r²SCAN gives CsCdInTe3 (C2/c) a lattice constant a of 12.731 Å, a lattice constant b of 12.732 Å, a lattice constant c of 24.717 Å and a cell angle β of 97.39 degrees.
In experiments on GaTe (C2/m), the band gap is 1.8 eV (monoclinic, direct). HSE gives monoclinic GaTe (lattice parameters and atomic positions from r2SCAN+rVV10) a calculated band gap of 1.65 eV.
When K2CuNbS4 (Fddd) is measured, the volume is 26.50 Å³/atom (diffraction). rVV10 gives K₂CuNbS₄ (Fddd) a volume of 25.9 Å³/atom.
r2SCANh predicts that cubic Rb₂TeI₆ has a calculated least direct gap of 2.26 eV.
Experiment gives V2AlC (P63/mmc) a bulk modulus of 201 GPa (powder, synchrotron X-ray diffraction in diamond-anvil cell). PET-OMAD, Reuss's bound at 300 K, on a structure that the potential relaxed and DFT didn't predicts that V₂AlC MAX phase (P6₃/mmc) has a bulk modulus of 161 GPa.
As measured, BaS (Fm-3m) has a static permittivity of 11.3. RPBE gives B1 BaS a static dielectric constant of 16.7.
HSEsol predicts that Ba₂GdInTe₅ (Cmc2₁) has a calculated band gap of 1.31 eV.
In the lab, Sb2S3 (Pnma) shows a refractive index of 4.49 (stibnite, at 589.3 nm, lower of two directional values) and a size of the birefringence of 0.61 (stibnite, single crystal, at 610 nm, difference of two measured principal indices). PBE0 gives stibnite Sb₂S₃ (remark: of the electrons alone, at long wavelengths) a refractive index of 2.95 and a birefringence of 0.930.
r2SCANh predicts that Al₂Mo₃O₁₂ (P2₁/c) has a volume of 14.9 Å³/atom.
When Zn3P2S8 (P-4n2) is measured, a = 7.823, c = 9.053 Å (diffraction). HSE06+D3 predicts that Zn3P2S8 (P-4n2) has a lattice constant a of 7.690 Å and a lattice constant c of 9.030 Å.
As measured, BaC2 (I4/mmm) has a formation enthalpy of -17.7 kcal/mol (298 K). revPBE+D3 gives tetragonal BaC2 (I4/mmm) a formation energy of 0.06 eV/atom.
r2SCANh gives kotoite (Mg₃(BO₃)₂) a formation energy of -2.90 eV/atom.